With DFT (PBE), we obtain for MgZnF4 [P-42_1m] (+2% (001) biaxial strain) an atomic volume of 12.1 A^3/atom.
Calculations on 4H-germanium [P6_3/mmc] (relaxed from P63/mmc) with RPBE yield a theoretical band-gap energy of 0.00 eV.
With SevenNet-l3i5 (machine-learned potential), we obtain for HfSn2SiO8 [P2/m] an incompressibility of 207 GPa.
With DFT (PBE), we obtain for Ca2ScVO6 [I4/m] (+2% (001) biaxial strain) (remark: doubtful) an electron effective mass m* of 0.98 m_e.
With PBE+U, we obtain for VNO5 [P4/n] a length of lattice vector a of 5.599 Å and a lattice parameter c of 5.912 Å.
Calculations on Fe4Mn3SnO12 [C2/m] with PBE+U yield a formation energy per atom of -1.73 eV/atom.
Calculations on ZrWSi4 [F222] (same cell size and shape as TiWSi4) with DFT (PBEsol) yield a density of electronic states g(E) within roughly 0.2 eV on either side of the Fermi level of 0.290 states/eV per atom.
Calculations on InGa2As3 [I-4m2] (+1.6% (001) biaxial strain) with RPBE (remark: without LO-TO splitting) yield a top zone-centre optical mode of 232 cm-1.
With DFT (PBE), we obtain for Al4Zr3C6 [R-3m] a density of electronic states g(E) within roughly 0.4 eV on either side of the Fermi level of 0.154 states/eV per atom.
With Stillinger-Weber (force field), we obtain for CdHg2ZnTe4 [Pmm2] (ε_[001] = -1.2%, uniaxial) an atomic volume of 32.2 A^3/atom.
With DFT (PBE), we obtain for YCoAl4 [Cmcm] a net magnetic moment μ of 0.00 μ_B/atom.
Experimentally, unstrained InSb (F-43m) has a volume of 33.85 Å³/atom (diffraction). With DFT (PBEsol), we obtain for zinc-blende indium(III) antimonide (ε_[111] = +0.8%, uniaxial) an atomic volume of 34.8 A^3/atom.
With DFT (PBEsol), we obtain for hedenbergite (CaFeSi2O6) (+1% (100) biaxial strain) a net magnetic moment μ of 0.40 μ_B/atom.
With PET-MAD-S 1.6 (machine-learned potential), we obtain for PtRh2Ni3Al6 [Pmm2] (+1.5% biaxial strain in the (100) plane) an atomic volume of 13.0 A^3/atom.
Calculations on Ba2CrSn2O8 [P4bm] with PBE+U yield an atomic volume of 18.5 A^3/atom.
Calculations on a nanosheet of gallium monosulfide (same cell size and shape as GaSe) with DFT (PBEsol) yield a theoretical band-gap energy of 1.21 eV.
Calculations on NbMo2CN2 [P-6m2] (+0.5% biaxial strain in the (11-20) plane) with DFT (PBEsol) yield a theoretical band-gap energy of 0.00 eV.
Calculations on HfNb3O8 [Immm] (pressure: 3 GPa) with optB88-vdW yield a density of electronic states g(E) within roughly 0.4 eV on either side of the Fermi level of 0.545 states/eV per atom.
With MACE-MPA-0 (machine-learned potential), we obtain for CuMgO2 [P-6m2] an atomic volume of 11.2 A^3/atom.
With TASK, we obtain for InAl3Sb4 [Pmm2] (-0.75% (100) biaxial strain) a theoretical band-gap energy of 1.65 eV.
When CdCl2 (R-3m) is measured, the refractive index is 1.85 (at 589 nm, middle principal value). Calculations on cadmium(II) chloride [P-4m2] with PBE+D3(BJ) yield a lowest optical-branch frequency at the BZ center (negative for an imaginary mode) of 48.19 cm-1, a mean clamped-ion dielectric constant of 3.195, a directionally averaged long-wavelength refractive index of 1.788 and a refractive index difference ne − no of -0.065.
Calculations on HfZrTiN3 [Imm2] (ε_[100] = +0.8%, uniaxial) with r2SCAN meta-GGA yield a theoretical band-gap energy of 0.00 eV.
With DFT (PBEsol), we obtain for Hg5SSe4 [R3m] a length of lattice vector a of 4.308 Å, a lattice parameter c of 52.81 Å, a crystallographic density Dx of 7.927 g/cm3 and an average nearest-neighbor distance ⟨dNN⟩ of 2.626 Å.
Calculations on Gd3Mn2C6 [P6_3/m] with PBE+U yield an atomic volume of 13.2 A^3/atom.